First-principles data

hybrid DFT (HSE06) predicts that Ag1 Ba1 Si3 in I4mm has a calculated band-gap energy of 0.00 eV. DFT (r2SCAN) gives Sr2PtPd3 in R-3m (+0.8% biaxial strain in the (10-10) plane) an electronic DOS in a window of about ±0.2 eV centered on the Fermi energy of 0.453 states/eV per atom, a ΔE vs. the undeformed cell of 1.282 meV/atom and an average in-plane stress (σ_xx + σ_yy)/2 (tensile > 0) of 1.239 GPa. DFT (PBEsol) predicts that hexagonal close-packed Re has an elastic stiffness constant C33 of 711.7 GPa, an elastic stiffness constant C44 of 173.1 GPa, a Poisson's ratio ν_H in the Hill approximation of 0.301, a polycrystalline longitudinal sound velocity of 5.517 km s⁻¹, a shear sound speed (polycrystalline) of 2.943 km s⁻¹ and a Debye temperature (elastic) of 400.8 K. Experiment gives it a C33 of 682.7 GPa (single crystal, 298 K, adiabatic), a C44 of 162.5 GPa (single crystal, 300 K), a Poisson's ratio of 0.286 (hcp (A3)), a longitudinal speed of sound of 5.3 km/s (polycrystal), a transverse speed of sound of 2930 m/s (hcp) and a Debye temperature of 429 K. r²SCAN+D3(BJ)-ATM gives FrOsF6 in R-3m (+2% biaxial strain in the (10-10) plane) a mean atomic volume of 19.8 Å³/atom. HSEsol+SOC gives Al4 As1 Ga3 P6 in R3m (same cell size and shape as Ga3Al4P6Sb) a calculated band-gap energy of 1.72 eV. HSEsol predicts that Ag1 Ca2 Cd1 in P4/mmm (same cell size and shape as Ca2AgIn) has a calculated band-gap energy of 0.00 eV. CHGNet 0.3.0 (machine-learned potential) gives TiS2 in P42/mnm a mean atomic volume of 19.4 Å³/atom. Measurements on TiS2 (C2/m) find a volume of 39.12 Å³/atom (diffraction). hybrid DFT (HSE06) predicts that AgLi2PS4 in I-42m (+4.5% shear strain between [100] and [001]) has a mean distance to the closest neighbouring atom of 2.205 Å, a shortest Ag–neighbor distance in the first coordination shell of 2.607 Å and a longest Ag–X distance (X = first-shell neighbor) of 2.625 Å. MACE-MPA-0 (machine-learned potential) predicts that Au1 Ca1 Sn1 Zn2 in I4mm has an E_f of -0.41 eV atom⁻¹. DFT (r2SCAN) gives VMo5Al2 in P-4m2 an E_f of -0.28 eV atom⁻¹. MACE-MPA-0 (machine-learned potential) predicts that Al1 Mo4 W3 in Pmmm has a K_0 of 286 GPa. hybrid DFT (HSE06) predicts that β-Sn in I41/amd (-3.6% uniaxial strain along [100]) has an electronic DOS in a window of about ±0.2 eV centered on the Fermi energy of 0.401 states/eV per atom, an average Fermi velocity of 14.55 10⁵ m/s and a σ (uniaxial, tension positive) of -1.558 GPa.